SnBi₂SrO₆ [R3, no. 146], under an applied pressure of 4 GPa; r2SCAN; lattice constant a: 5.956 Å; lattice constant c: 14.56 Å; density: 8.024 g/cm³; mean distance to the nearest neighbour: 2.156 Å; mean distance from the Sn site to its 6 nearest neighbours: 2.085 Å
V₃TaSi₂C₂ [P3m1, no. 156]; MACE-MPA-0 (machine-learned potential); bulk modulus: 204 GPa
Nb4ZnSnC2 [P-6m2]; PBEsol; bulk modulus: 173 GPa
NbPt3 [I4/mmm]; AM05; calculated band gap: 0.00 eV
RuTa₃ [Pm3̄n, no. 223]; r2SCAN; density of states within about 0.2 eV of the Fermi level: 0.572 states/eV per atom; energy relative to the P4/mmm structure: 12.75 meV/atom
chalcopyrite zinc germanium diarsenide [I4̄2d, no. 122], under an applied pressure of 2 GPa; rev-vdW-DF2; volume: 22.9 Å³ per atom; vs experiment: ZnGeAs2 (I-42d) at ambient pressure: volume 22.40 Å³/atom (diffraction)
BaLiSH [P4/nmm, no. 129]; MACE-MPA-0 (machine-learned potential) (remark: without LO-TO splitting); highest zone-center phonon: 717 cm⁻¹
Pt2Mo-type VNi2 [Immm], -1.6% biaxial strain in the (010) plane; HSE06; volume: 10.9 Å³ per atom; vs experiment: unstrained VNi2 (Immm): volume 11.57 Å³/atom (diffraction)